Simulation summary

formula  space group  case  expt.  method  remark  result
Ti3Al  #194  -  volume 16.72 Å³/atom (300 K, diffraction)  DFT (PBE)  -  volume per atom 16.7 A^3/atom
PbBr2  R-3m  started as R-3m (form 2)  -  AM05  doubtful: it includes the strain energy of another functional's geometry  energy per atom referenced to form 1 in space group R-3m 1.14 meV per atom
K2Hg3Ge2S8  C2  +3% uniaxial strain along [100], other dimensions held  -  DFT (PBEsol)  -  strain energy per atom 2.032 meV per atom; uniaxial stress σ (positive in tension) 0.938 GPa
HfGe2SiO8  #47  -  -  DFT (PBE)  -  mass density 6.549 g/cm^3; mean NN distance 1.883 Å; lattice parameter a 2.940 Å; length of lattice vector b 6.368 Å; c-axis lattice parameter 6.500 Å
VHfTaC3  #164  [0001] axis strained uniaxially by +0.8%  -  DFT (PBE)  -  density of electronic states g(E) within roughly 0.4 eV on either side of the Fermi level 0.350 states/eV per atom; strain energy per atom 0.861 meV per atom; uniaxial stress σ (positive in tension) 3.452 GPa
LaGdO3  #156  -2% (0001) biaxial strain  -  DFT (PBE)  -  ε⊥ (normal to the (0001) plane) 2.281 %
GeSiC  #156  -  -  r2SCAN meta-GGA  -  Fermi-level density of states 0.182 states/eV per atom
ordered PbS0.25Se0.75  #187  -  -  PBEsol+U  doubtful  ε∞ (isotropic average) 11.17; orientationally averaged refractive index in the long-wavelength limit 3.342
InGaAl2O6  #8  +3% biaxial strain parallel to (010), zero out-of-plane strain  -  DFT-LDA  -  hole effective mass (harmonic mean over directions) 3.073 m₀
Cs3BiSbBr9  #156  -  -  DFT (PBE)  -  hole effective mass (harmonic mean over directions) 1.492 m₀
LaYGa2O6  #123  -  -  SevenNet-0 (machine-learned potential)  -  formation enthalpy -2.56 eV per atom
B2CO  #156  -  -  rev-vdW-DF2  without LO-TO splitting  highest phonon wavenumber at q = 0 (without LO–TO splitting) 1340 cm-1
VWSe4  P-6m2  -  -  DFT-LDA  -  net magnetization 0.08 Bohr magnetons per atom
CaH2  #225  -  -  DFT (PBEsol)  -  incompressibility 46 GPa
CrHf4NbN6  #164  [0001] axis strained uniaxially by +2.4%  -  DFT-LDA  -  density of electronic states g(E) within roughly 0.4 eV on either side of the Fermi level 0.332 states/eV per atom; spin polarisation of the electronic states near the Fermi level -3.88 %; largest atomic spin magnetic moment 1.829 Bohr magnetons
Zr4SSe6Te  #156  +0.5% (0001) biaxial strain  -  PBE+D3(BJ)  -  lattice parameter a 3.751 Å; c-axis lattice parameter 24.30 Å; mass density 5.599 g/cm^3; mean NN distance 2.683 Å; minimum first-shell coordination distance d_min of S 2.564 Å; maximum first-shell bond length around sulfur 2.564 Å
VIrSi2  #26  -  -  DFT (PBEsol)  -  density of electronic states g(E) within roughly 0.2 eV on either side of the Fermi level 0.498 states/eV per atom
SrPbZr2O6  #123  -  -  PBE0@PBE  -  calculated minimum vertical band gap 5.280 eV
InAlO3  #194  -  -  GW (G0W0 from PBE)  -  calculated minimum vertical band gap 4.130 eV
Al4Se3S  P3m1  on the lattice of Ga4Se3S  -  PBEsol+D3  -  average electron effective mass 0.52 m₀
TiCo3  #139  -  -  DFT (PBE)  -  net magnetization 0.73 Bohr magnetons per atom
Li6ZnO4  P42/nmc  -  -  PBEsol+U  -  calculated minimum vertical band gap 3.612 eV
Fe9Co3O16  #115  -  -  PBE+U  -  volume per atom 11.1 A^3/atom
MgCdCl2Br2  Cm  -  -  DFT-LDA  -  volume per atom 24.0 A^3/atom
Ta3Nb5N8  P3m1  -  -  PET-OMAD-S (machine-learned potential)  -  volume per atom 10.7 A^3/atom
Li4Fe3CoO8  #166  uniaxial ε_[0001] = +1%, ε⊥ = 0  -  DFT (PBEsol)  -  mean NN distance 2.004 Å; minimum first-shell coordination distance d_min of Co 1.937 Å; maximum first-shell bond length around cobalt 1.937 Å
WSe2  -  ultrathin sheet, +2.4% in-plane biaxial strain  -  DFT (PBE)  -  mean NN distance 2.571 Å; height difference Δz between the highest and lowest atoms 3.730 Å; minimum first-shell coordination distance d_min of W 2.536 Å; maximum first-shell bond length around tungsten 2.853 Å
HfVN2  #187  -  -  DFT (PBEsol)  -  density of electronic states g(E) within roughly 0.2 eV on either side of the Fermi level 0.442 states/eV per atom; mean Fermi velocity ⟨vF⟩ 3.295 10⁵ m/s
Sn2TiGeS4Se4  #5  -  -  DFT (PBEsol)  -  average electron effective mass 0.80 m₀
Mo2Co2NiSi4  #156  -  -  PET-MAD-S 1.6 (machine-learned potential)  -  volume per atom 13.6 A^3/atom
zinc-blende GaP  #216  -  electron mass 0.35 m_e (zincblende)  TASK  -  average electron effective mass 0.30 m₀
GaAlO3  #31  +1% biaxial strain parallel to (001), zero out-of-plane strain  -  DFT (PBEsol)  -  strain energy per atom 0.646 meV per atom; average in-plane stress (tensile positive) 1.357 GPa